DFT results

DFT (PBEsol) predicts that the Ni-Cu-Sn-Bi compound Ni6Cu4Sn3Bi [#8] has a DOS near EF (about ±0.4 eV) of 0.554 states/eV per atom. DFT (r2SCAN) predicts that the (11-20) facet of vanadium oxide V2O3 [#148] (7.2 Å film) (remark: doubtful) has a max. atomic spin moment ms of 1.769 μB. hybrid DFT (HSE06) predicts that the Tl_Na (q = 0) defect (site 2 of 2) in sodium silver thallium fluoride Na2AgTlF6 [#146] (30-atom cell) has a computed HOMO-LUMO gap of 3.152 eV. PBEsol+DMFT predicts that 2H-BaNiO3 has a maximum long-time d-shell magnetic moment in the paramagnetic phase of 0.017 μB and an instantaneous d-shell moment (maximum over sites) of 1.177 μB. DFT (r2SCAN) gives the Nb-Mo-Co compound Nb2MoCo [#123] a computed VBM–CBM gap of 0.00 eV. DFT (r2SCAN) gives a neutral F vacancy in NaSrGaF6 [P312] (27-atom cell, from the pure elements) an E_f of 6.12 eV. hybrid DFT (HSE06) predicts that the (11-20) surface of BaSrMgPd [R3m] (4.6 Å film) has an E_vac − EF of 2.44 eV. rev-vdW-DF2 gives β-CoAl a DOS near EF (about ±0.4 eV) of 0.497 states/eV per atom. DFT (r2SCAN) gives the Ti-Au-Al-Ga compound Ti2Au2AlGa3 [#69] a formation energy per atom of -0.46 eV atom⁻¹. r2SCAN+D3(BJ) gives the niobium vanadium boride Nb3VB4 [#7] a DOS near EF (about ±0.4 eV) of 0.292 states/eV per atom. hybrid DFT (HSE06) gives Fe2Si3Ge5As3P5 [#1] (remark: doubtful: it includes the strain energy of another functional's geometry) a mixing enthalpy with respect to P1 Fe2Si8As3P5 and P1 Fe2Ge8As3P5 of 15.02 meV per atom. DFT (LDA) gives the Cu_Pt (q = 0) defect in Ru-Pt-Cu-Al compound RuPt2CuAl2 [#115] (24-atom cell, from the pure elements) (remark: doubtful: it includes the strain energy of another functional's geometry) an E_f of 1.54 eV. DFT (PBEsol) predicts that I substituting for S in a sheet of InBiS (1 in 12) has a substitution energy E_sub of 0.89 eV. hybrid DFT (HSE06) predicts that the Sr-Pt-Pd compound Sr3PtPd8 [#12] has a DOS near EF (about ±0.4 eV) of 0.468 states/eV per atom. MACE-MPA-0 (machine-learned potential) gives the lanthanum scandium platinum germanide LaScPt2Ge2 [#12] a mean atomic volume of 20.4 Å³/atom. hybrid DFT (HSE06) gives the Mg-Hf-Ni-Zn compound MgHfNiZn [#216] a computed VBM–CBM gap of 0.00 eV. DFT (r2SCAN) gives the Mg-Cu-Ga compound Mg6CuGa2 [#189] a DOS near EF (about ±0.4 eV) of 0.357 states/eV per atom. WC gives the (10-10) facet of cadmium zinc selenide Cd2ZnSe3 [#157] (18.8 Å film) a computed Eg (direct) of 1.248 eV. Experimentally, bulk Cd2ZnSe3 (alloy, P63mc) has a band gap of 1.99 eV (295 K, photoluminescence). HSE03 gives the (010) facet of cadmium zinc sulfide Cd2ZnS3 [#31] (12.1 Å film) an ionization potential of 6.40 eV. BEEF-vdW gives the (010) facet of ordered Cd0.6Zn0.4Te [#8] (8.9 Å film) a computed VBM–CBM gap of 1.51 eV. Measurements on Cd0.6Zn0.4Te (alloy, F-43m) find a band gap of 1.84 eV (film, 4.5 K, exciton photoluminescence plus binding energy). SG4 gives MgCd2STe2 [#156] (remark: doubtful: it includes the strain energy of another functional's geometry) a formation energy per atom of -0.50 eV atom⁻¹. PET-OMat-S (machine-learned potential) gives the Ga_Si defect (10-fold site) in cobalt gold silicide Co2AuSi4 [#166] (1 in 16) a substitution energy E_sub of 0.64 eV. hybrid DFT (HSE06) gives a (10-10) thin film of Sc-Pt compound Sc3Pt2 (about 12 Å thick) an E_vac − EF of 3.85 eV. DFT (r2SCAN) predicts that the La-Pt-Cu compound La4PtCu3 [#25] has a mass density of 7.742 g/cm³, a mean distance to the closest neighbouring atom of 2.897 Å, a cell length a of 3.989 Å, a length of lattice vector b of 4.594 Å, a c lattice constant of 11.02 Å and an average distance between La and its 7 nearest neighbours of 3.114 Å.